Simulation summary

- Al$_2$GaN$_3$ (space group Cm), +1.5% biaxial strain in the (010) plane: PBEsol lattice constant a 11.65 Å, lattice constant b 3.109 Å, lattice constant c 7.531 Å, density 4.173 g/cm³, mean distance to the nearest neighbour 1.912 Å, shortest distance from Al to its first shell of neighbours 1.899 Å
- ordered Sn$_{0.5}$Si$_{0.5}$O$_2$ (space group P2$_1$/c): PBE calculated band gap 1.83 eV
- ordered Zr$_{0.75}$Hf$_{0.25}$Se$_2$ (space group R-3m): PBEsol density 7.093 g/cm³, mean distance to the nearest neighbour 2.668 Å, lattice constant a 4.959 Å, lattice constant c 35.74 Å, mean distance from the Se site to its 4 nearest neighbours 2.827 Å
- MgO$_6$Sn$_5$ (space group P4mm), +2.25% biaxial strain in the (001) plane: PET-OMAD-S+D3(BJ) (machine-learned potential) energy relative to the unstrained cell 8.397 meV/atom, mean in-plane stress, positive in tension 3.503 GPa
- O$_6$Sr$_2$TiZr (space group P4/mmm), P4/mmm order with 33% unlike pairs: r2SCAN (remark: doubtful: it includes the strain energy of another functional's geometry) energy relative to the Fm-3m order 22.15 meV/atom
- ordered In$_{0.5}$Al$_{1.5}$O$_3$ (space group Cm): HSE06@PBE calculated smallest direct gap 4.288 eV
- 2H-metallic silver, +1% uniaxial strain along [0001]: LDA (remark: without LO-TO splitting) highest zone-center phonon 181 cm-1
- Ba2ZrSnO6 (space group P4/mmm), -2% uniaxial strain along [110]: PBEsol mean transverse strain 0.476 %
- IrCo6 (space group Cmcm): PBEsol formation energy 0.29 eV/atom
- HfO$_6$Pb$_2$Ti (space group Pmm2), +1% biaxial strain in the (001) plane: r2SCAN energy relative to the unstrained cell 1.833 meV/atom, mean in-plane stress, positive in tension 2.196 GPa
- Se$_4$TaV (space group Cmmm), -0.75% uniaxial strain along [001]: PBE density of states within about 0.2 eV of the Fermi level 0.689 states/eV per atom, spin polarisation near the Fermi level 72.42 %, largest spin moment on one atom 1.565 μB, energy relative to the unstrained cell 0.233 meV/atom, uniaxial stress, positive in tension -0.450 GPa
- pyrochlore Gd$_2$Mo$_2$O$_7$: WC magnetic moment 1.64 μB/atom [experiment: saturation moment per atom 1.436 μB (cubic pyrochlore, powder, 2.5 K, magnetisation)]
- L12 FeNi$_3$, +1% biaxial strain in the (001) plane: PBEsol density of states within about 0.2 eV of the Fermi level 0.762 states/eV per atom, spin polarisation near the Fermi level -59.13 %, largest spin moment on one atom 2.839 μB, energy relative to the unstrained cell 1.791 meV/atom, mean in-plane stress, positive in tension 2.736 GPa [experiment: unstrained Fe0.25Ni0.75 (Pm-3m): ordered moment 3.1 μB (single crystal, for Fe, 300 K, atomically ordered, neutron scattering)]
- rocksalt indium monoarsenide, +0.8% biaxial strain in the (111) plane: LDA lowest optical phonon at the zone centre (negative if imaginary) 123.2 cm⁻¹
- KCuVN2 (space group P-4m2), -1.5% biaxial strain in the (001) plane, other dimensions held: LDA density of states within about 0.2 eV of the Fermi level 0.468 states/eV per atom
- ordered W$_{0.5}$Mo$_{0.5}$O$_3$ (space group P4/mmm): PET-OMat-S (machine-learned potential) bulk modulus 206 GPa